Benchmark for D019 MgCd3 (P63/mmc)

### C44
| source | value | notes |
|---|---|---|
| measured | 10.2 GPa | - |
| r2SCAN meta-GGA | 21.9 GPa | calculated |

### Volume
| source | value | notes |
|---|---|---|
| measured | 21.22 Å³/atom | diffraction |
| PBE+D3(BJ) | 20.43 Å³/atom | calculated |
| DFT (PBE) | 21.83 Å³/atom | calculated |
| DFT (PBEsol) | 19.89 Å³/atom | calculated |
| r2SCAN meta-GGA | 20.95 Å³/atom | calculated |
| r2SCAN+rVV10 | 20.61 Å³/atom | calculated |
| PET-OMat-S (machine-learned potential) | 22.02 Å³/atom | calculated |
| MS2 | 20.5 Å³/atom | calculated |
| r2SCAN+SOC | 21 Å³/atom | calculated |

### C33
| source | value | notes |
|---|---|---|
| measured | 50 GPa | - |
| r2SCAN meta-GGA | 81.7 GPa | calculated |